Computed values

Calculations on Sc6FeSb2 (P-62m) with r²SCAN yield an atomic volume of 22.2 Å³ per atom. When it is measured, the volume is 21.81 Å³/atom (diffraction).